Computed values

* Ta2AgLiO6 (space group R3), (0001) in-plane biaxial strain of -1%: HSE06@PBE calculated smallest direct gap 4.138 eV
* Mg2PdZn (space group P4/mmm), -2% uniaxial strain along [110]: PET-OMat-S (machine-learned potential) (remark: without LO-TO splitting) highest zone-center phonon frequency 266 cm-1
* Mn2SeTe (space group P2/m), -3% uniaxial strain along [001]: HSE06 net magnetic moment 0.00 μB/atom
* NiAs-type CrTe (space group P63/mmc), spins alternating (0001) planes: PBE largest spin moment on one atom 3.317 μB; vs observed: CrTe (NiAs type, P63/mmc): ordered moment = 2.45 μB (for Cr)
* copper(I) tetrathiophosphate (Cu3PS4) (space group Pc): PBE+D3 density of states within about 0.4 eV of the Fermi level 0.487 states/eV per atom
* CuSn7O8 (space group Cm): vdW-DF-C09 (remark: doubtful: the run may have ended in a false, metastable or unconverged electronic or spin state) net magnetic moment 0.00 μB/atom
* rock-salt LaAs (space group Fm-3m): MACE-MPA-0 (machine-learned potential) (remark: without LO-TO splitting) highest zone-center phonon frequency 120 cm-1
* Ni8Nb2TaTi (space group R3m): PET-OMat-S (machine-learned potential) elastic constant C44 80.85 GPa, Poisson's ratio (Hill average) 0.307, longitudinal speed of sound in a polycrystal 5.729 km/s, transverse speed of sound in a polycrystal 3.025 km/s, elastic Debye temperature 429.8 K
* antiperovskite AlLa3C: PBEsol Poisson's ratio (Hill average) 0.249, longitudinal speed of sound in a polycrystal 4.440 km/s, transverse speed of sound in a polycrystal 2.567 km/s, elastic Debye temperature 281.1 K
* Nb3N2 (space group R-3m): SevenNet-l3i5 (machine-learned potential) volume 12.7 Å³/atom
* CuSbTe2 (space group P-4m2): SevenNet-0 (machine-learned potential) volume 33.1 Å³/atom
* GaIn3N4 (space group P3m1): GFN1-xTB (tight binding) volume 16.1 Å³/atom
* zirconium(III) nitride (ZrN) (space group Fm-3m), constrained to the NbN lattice: PW91 (remark: doubtful) density of states at the Fermi level 0.305 states/eV per atom, mean Fermi velocity 11.00 10⁵ m/s
* AlGaSb2 (space group R3m), (0001) in-plane biaxial strain of -1%: PET-MAD-S 1.6 (machine-learned potential) lowest optical phonon at the zone centre (negative if imaginary) 45.77 cm⁻¹
* MoWSe4, sheet: WC electron affinity 5.09 eV
* cubic BaFeO3 (space group Pm-3m), +1% biaxial strain in the (001) plane: HSE06 net magnetic moment 0.80 μB/atom; vs observed: unstrained BaFeO3 (cubic perovskite, Pm-3m): saturation moment per atom = 0.7 μB (powder, in a saturating field, magnetisation)
* Al2CuAg (space group Imm2): PBEsol calculated band gap 0.00 eV
* ZnCd3Te4 (space group Cm): Stillinger-Weber (force field) volume 32.5 Å³/atom
* willemite-II Si3N4 (space group I-43d): PBEsol lowest optical phonon at the zone centre (negative if imaginary) 273.1 cm⁻¹, mean electronic relative permittivity 4.732; vs observed: Si3N4 (P63/m): electronic permittivity = 4
* MoW3S8 (space group P-6m2): HSE06@PBE (remark: doubtful: the step to a band edge, which was taken from another method's bands, may not hold here) calculated band gap 1.30 eV; vs observed: Mo0.25W0.75S2 (alloy, P63/mmc): optical gap = 1.9 eV (1 layer, reflectance contrast at room temperature)
* Sc2Ge2Te5 (space group P-3m1): HSE06 calculated smallest direct gap 1.064 eV
* cubic perovskite CaHfO3 (space group Pm-3m), at 6 GPa: HSE06@PBE calculated band gap 5.49 eV
* Al12Ta (space group Im-3): MACE-MPA-0 (machine-learned potential) bulk modulus 89 GPa
* antifluorite sodium monosulfide, (001) in-plane biaxial strain of -1.6%: r²SCAN energy relative to the unstrained cell 2.957 meV/atom, mean in-plane stress, positive in tension -1.119 GPa
* Al3GaN4 (space group P3m1): PBEsol lattice constant a 3.130 Å, lattice constant c 10.08 Å, density 4.013 g/cm³, mean distance to the nearest neighbour 1.902 Å, shortest distance from Ga to its first shell of neighbours 1.925 Å, longest distance from Ga to its first shell of neighbours 1.964 Å
* Mn7Er2P4 (space group Pmn21): PBE volume 13.8 Å³/atom
* Mg2CdZnO4 (space group P3m1), +3.6% biaxial strain in the (11-20) plane, other dimensions held: PBE mean distance to the nearest neighbour 2.063 Å, shortest distance from Cd to its first shell of neighbours 2.210 Å, longest distance from Cd to its first shell of neighbours 2.322 Å
* 1T-stannic selenide (space group P-3m1), (0001) in-plane biaxial strain of +3%: SevenNet-0+D3(BJ) (machine-learned potential) (remark: without LO-TO splitting) highest zone-center phonon frequency 184 cm-1
* PtTaAs2Br2 (space group Pm), uniaxial strain ε = -0.5% along [010]: rev-vdW-DF2 density of states within about 0.2 eV of the Fermi level 0.366 states/eV per atom
* ZnInCdNi (space group P4mm): PBEsol density of states within about 0.2 eV of the Fermi level 0.337 states/eV per atom, mean Fermi velocity 7.552 10⁵ m/s
* cubic molybdenum(VI) fluoride (space group Im-3m): r2SCAN+rVV10 lattice constant a 6.262 Å, density 2.839 g/cm³, mean distance to the nearest neighbour 1.835 Å; vs observed: a = 6.221 Å (266 K, neutron diffraction), density = 2.88 g/cm³ (cubic, 278 K)
* ZnHgSeTe (space group R3m): LDA formation energy -0.34 eV/atom